formula  symmetry  functional  ΔHf [eV/atom]  observed
BiScSe3  Pnma  r2SCAN  -1.18  -
ordered Cd0.25Zn0.75S  I-42m  HSE06+D3  -0.90  -
Ca15Cu16MgO32  I4/mmm  r²SCAN+U  -2.02  -
Ti2Ir3Si4  Cmce  r2SCAN  -0.82  -
CdZn4Te5  P3m1  r²SCAN+rVV10  -0.51  -
CBrF3  P21  r²SCAN+rVV10  -1.44  -
VMo12Si23  P1  r2SCAN  -0.41  -
SrWO4  P21/c  r²SCAN+rVV10  -2.88  SrWO4 (I41/a): formation enthalpy = -1639 kJ/mol (298 K, Barin's thermochemical tables)
Cu2ZnGeTe2S2  Pmn21  r2SCAN  -0.37  -
SrRhTeO6  P312  r2SCAN  -1.62  -
Cd2SeO5  C2/c  r2SCAN  -0.95  -
YCu2Ga2  P4/nmm  r2SCAN  -0.49  -
BiSb7(PO4)8  Cm  rev-vdW-DF2  -1.97  -
Pr(CN2)F  Cmcm  r²SCAN+rVV10  -1.89  -
Bi2SbTe  R-3m  r2SCAN  -0.02  -
Ni2In-type BaF2  -  r2SCAN  -4.10  BaF2 (fluorite type, Fm-3m): formation enthalpy = -287 kcal/mol (298 K)
La2O2Se  P-3m1  r²SCAN+D4  -3.44  -
TiV2B4  Immm  r2SCAN  -0.98  -
SrNb8O14  Pbam  HSE06  -2.63  -
Ba2YGaTe5  Cmc21  r2SCAN  -1.55  -
Hf9Mo4Si  P63/mmc  r2SCAN  -0.23  -
FeIrBr6  P-31c  r²SCAN+U+rVV10  -0.53  -
LuCo4In  F-43m  r2SCAN  -0.15  -
GaHf3N2  P63/mmc  r²SCANh  -1.44  -